r2SCAN predicts that TiWMoAl5 (P4/mmm) (remark: doubtful: it includes the strain energy of another functional's geometry) has an energy of formation of -0.21 eV/atom. PBE gives B1 InSb an energy of formation of 0.02 eV/atom. As measured, InSb (F-43m) has a formation enthalpy of -7.44 kcal/mol (298 K). PBEsol predicts that Hf2TaC2N (P-3m1) has a bulk modulus of 293 GPa. PBE predicts that rock-salt CsF (Fm-3m) has a bulk modulus of 21 GPa. In experiments on CsF (Fm-3m), the bulk modulus is 23.5 GPa (rock-salt). LDA gives HgCd2S3 (P3m1) (remark: doubtful: the gap is so narrow that the bands may be inverted) a mean electron mass of 0.04 m_e. GFN1-xTB (tight binding) predicts that gray tin (Sn) (at p = 2 GPa) has a volume of 33.3 Å³/atom. Experiment gives Sn (Fd-3m) at ambient pressure a volume of 34.19 Å³/atom (diffraction). HSE06@PBE gives Mg2ZnO3 (I4/mmm) ((001) in-plane biaxial strain of +2.25%, no out-of-plane cell relaxation) a theoretical smallest direct gap of 4.693 eV. WC predicts that antifluorite Mg2Si (uniaxial strain ∥ [001]: -3%) has an energy relative to the unstrained cell of 7.167 meV/atom and a uniaxial stress, positive in tension of -3.543 GPa.